DFT results

| crystal | space group | system | observed | theory | result |
|---|---|---|---|---|---|
| orthorhombic MgSi2B12 | Pnma, orthorhombic | - | - | HSE06 | calculated Eg^dir 2.73 eV |
| orthorhombic MgGaI3 | Pnma, orthorhombic | - | - | r²SCAN | bulk modulus K 11 GPa |
| Mn2Co8Ir10B | P-6m2 | - | - | r²SCAN | maximum local magnetic moment 3.65 μB; μ_0M_s 0.00 T; abs((N_↑ − N_↓)/(N_↑ + N_↓)) at EF 0.00 %; ferromagnetic stabilization energy relative to the lowest competing magnetic order -36 meV per magnetic atom |
| CuCd2GaS4 | Cm | - | - | HSE06 | calculated Eg^dir 1.27 eV; calculated Eg (with SOC) 1.25 eV; density 4.39 g/cm3; E_hull (compound itself excluded from the hull) 67 meV atom⁻¹ |
| monoclinic CaMgCd2S4 | Pc, monoclinic | (110) surface plane | - | r²SCAN | surface formation energy 0.5 J m⁻² |
| rhombohedral Li8TaNb7O24 | R3, rhombohedral | - | - | r²SCAN | magnetic moment 0.0 Bohr magnetons per atom |
| orthorhombic LiTlZnO3 | C2221, orthorhombic | - | - | a fit to the RPA's screening (on r²SCAN's bands) | screening parameter μ 1.28 Å⁻¹ |
| ScIn2GaO6 | R3 | (01-15) surface | - | r²SCAN | surface formation energy 1.5 J m⁻² |
| BeInAlSiP4 | I-4 | - | - | r²SCAN | formation enthalpy -0.5 eV/atom |
| Y3AlO6 | R-3 | - | - | r²SCANh | calculated Eg^dir 6.16 eV; density 4.99 g/cm3; E_hull (compound itself excluded from the hull) 62 meV atom⁻¹ |
| FeOCl-type TiOCl | Pmmn | (001) surface | - | r²SCAN | ionization potential 5.3 eV |
| LiCa3AlAs2S2 | R3m | - | - | DD-RSH-CAM with spin-orbit coupling | calculated E_gap 1.3 eV |
| orthorhombic AlGe2AsO8 | Immm, orthorhombic | - | - | r²SCAN+rVV10 | magnetic moment 0.0 Bohr magnetons per atom |
| Mg3Mn2Te5 | Imm2 | - | - | r²SCAN | maximum local magnetic moment 4.40 μB; μ_0M_s 0.00 T; ferromagnetic stabilization energy relative to the lowest competing magnetic order -50 meV per magnetic atom |
| orthorhombic GeS2 | Ibam, orthorhombic | - | GeS2 (P21/c): formation enthalpy = -125 kJ/mol (at 298 K, by fluorine bomb calorimetry) | r²SCAN+rVV10 | formation enthalpy -0.4 eV/atom |
| orthorhombic Sc2HfNi4Ge2Si2 | Immm, orthorhombic | - | - | r²SCAN | calculated E_gap 0.0 eV |
| tetragonal HgZn2BeTe4 | P-4m2, tetragonal | - | - | r²SCAN+rVV10 | density 6.28 g/cm3; E_hull (compound itself excluded from the hull) 31 meV atom⁻¹; crystal binding energy relative to isolated atoms 2.64 eV/atom |
| monoclinic Dy10TiSi9O34 | Cm, monoclinic | - | - | r²SCAN | formation enthalpy -3.5 eV/atom |
| rhombohedral PbMgO3 | R-3, rhombohedral | (2-1-16) surface plane | - | r²SCAN | surface formation energy 1.2 J m⁻² |
| Cu2ZnSiTe4 | Pc | (010) surface | - | r²SCAN | ionization potential 4.8 eV |
| orthorhombic CuNbMo2S6 | Pnma, orthorhombic | - | - | r²SCAN+rVV10 | shear modulus 48 GPa; elastic modulus (E) 122 GPa |
| trigonal BaBe13 | P-3, trigonal | - | - | r²SCAN | magnetic moment 0.0 Bohr magnetons per atom |
| rhombohedral Cs2PbTiO4 | R-3m, rhombohedral | - | - | r²SCAN | formation enthalpy -2.3 eV/atom |
| Ni3CrMoO8(SO4) | P-1 | - | - | r²SCAN+D4 | density 4.45 g/cm3; E_hull (compound itself excluded from the hull) 12 meV atom⁻¹ |